CoNi$_{3}$Cu$_{8}$ (Pm$\bar{3}$m, no. 221), -1.2% isotropic strain within the (110) plane | DFT (PBE) | volumetric mass density 7.443 g/cc | mean nearest-neighbour distance 2.370 angstrom | distance from cobalt to the closest atom in its first coordination shell 2.381 angstrom | longest Co–neighbour distance in the first coordination sphere 2.396 angstrom | out-of-plane strain normal to (110) 1.876 %
rock salt GeSe | r2SCAN meta-GGA | G$_{H}$ 47.92 GPa | Hill-averaged Young's modulus 114.4 GPa | elastic stiffness c11 172.5 GPa | elastic stiffness c12 7.13 GPa | elastic stiffness c44 32.71 GPa | Poisson's ratio (Voigt–Reuss–Hill average) 0.194
AlB2-type HoB$_{2}$ | r2SCAN meta-GGA (remark: doubtful) | density of states N(E) averaged over approximately E$_{F}$ ± 0.2 eV 0.316 states/eV per atom | spin polarisation near the Fermi level -8.32 %
zinc blende Si$_{0.5}$Ge$_{0.5}$ (F$\bar{4}$3m, no. 216) | r2SCAN meta-GGA | G$_{H}$ 63.09 GPa | Hill-averaged Young's modulus 152.2 GPa | total energy with respect to the P3m1 structure 2.83 meV per atom | Poisson's ratio (Voigt–Reuss–Hill average) 0.206 | Vickers hardness predicted by an empirical model 9.526 GPa
Mg4ZrN4 (P-43m) | PBE0@PBE | calculated energy gap 4.2 eV
Ba$_{3}$Ti$_{2}$SnO$_{9}$ (Pmm2, no. 25) | r2SCAN meta-GGA (remark: doubtful) | directionally averaged hole effective mass (harmonic mean) 1.218 m₀
dhcp Co (P6$_{3}$/mmc, no. 194) | EAM (force field) | V/N 11 Å^3/atom [experiment: Co (Fm-3m): volume 11.13 Å³/atom (diffraction)]
YAuCu$_{4}$ (F$\bar{4}$3m, no. 216) | DFT (PBEsol) | density of states N(E) averaged over approximately E$_{F}$ ± 0.2 eV 0.565 states/eV per atom
W2S3Se, sheet, +1.5% uniaxial strain along a shortest lattice vector | DFT (PBE) (remark: doubtful) | ionization potential 5.3 eV
LaScAl$_{2}$O$_{6}$ (P2$_{1}$/c, no. 14) | DFT (PBE) | volumetric mass density 4.498 g/cc | mean nearest-neighbour distance 1.876 angstrom | lattice constant a 8.879 angstrom | b 5.251 angstrom | unit-cell edge length c 5.313 angstrom | conventional unit-cell parameter β 95.80 degrees
CsYZr$_{2}$O$_{6}$ (P4/mmm, no. 123) | DFT (PBE) (remark: doubtful) | directionally averaged hole effective mass (harmonic mean) 1.574 m₀
TaSiCSn (P3m1, no. 156) | MACE-MPA-0 (machine-learned potential) | V/N 17 Å^3/atom
tetragonal Sr$_{2}$MgWO$_{6}$ | HSE06@PBE | calculated energy gap 4.9 eV [experiment: optical gap 3.6 eV (at room temperature, from the onset of optical absorption)]
Pb$_{2}$AlTaO$_{6}$ (P4/mmm, no. 123) | DFT (PBE) (remark: doubtful) | effective mass of electrons 0.44 m₀
ordered Ge$_{0.5}$Si$_{0.5}$C (R3m, no. 160) | DFT (PBE) | lattice constant a 3.172 angstrom | unit-cell edge length c 16.26 angstrom | volumetric mass density 4.384 g/cc | mean nearest-neighbour distance 1.777 angstrom
Nd$_{2}$NiO$_{4}$ (Fmmm, no. 69) | DFT (PBEsol) | lattice constant a 5.276 angstrom | b 5.331 angstrom | unit-cell edge length c 12.17 angstrom | volumetric mass density 7.978 g/cc | mean nearest-neighbour distance 2.066 angstrom
ordered In$_{0.75}$Ga$_{0.25}$Se (I422, no. 97), 0.5 GPa | DFT (PBE) (remark: doubtful: the gap is so narrow that the bands may be crossed or inverted) | calculated direct band gap 0.021 eV
ordered AlAs$_{0.5}$Sb$_{0.5}$ (R3m, no. 160), -1.6% isotropic strain within the (0001) plane | PET-OMat-S+D3(BJ) (machine-learned potential) | E$_{strain}$ 5.448 meV per atom | direction-averaged in-plane stress σ$_{ip}$ (positive for tension) -2.151 GPa
CoVOF$_{5}$ (P3$_{1}$, no. 144) | r2SCAN meta-GGA | calculated E$_{g}$ sampled on the k-grid (possibly larger than the full-zone gap, set to 0 when less than 0.1 eV) 0.72 eV
ordered Sn$_{0.1}$Ge$_{0.9}$ (Imm2, no. 44) | RPBE | formation enthalpy 0.0 eV/atom
AlN | GW (G₀W₀@PBE) | calculated energy gap 5.7 eV [experiment: band gap 6.2 eV (wurtzite, 300 K, direct)]
β-V$_{2}$O$_{5}$ | PBE0+D3(BJ)-ATM | calculated energy gap 3.6 eV [experiment: V2O5 (Pmmn): band gap 2.17 eV (n-type, bulk oxide)]
GaNi2Cu (Fm-3m) | DFT (PBE) | density of states N(E) averaged over approximately E$_{F}$ ± 0.2 eV 0.585 states/eV per atom | average band velocity magnitude at E$_{F}$ 4.891 10⁵ m/s
LiTaS$_{3}$ (R3c, no. 161) | vdW-DF-cx | calculated direct band gap 0.980 eV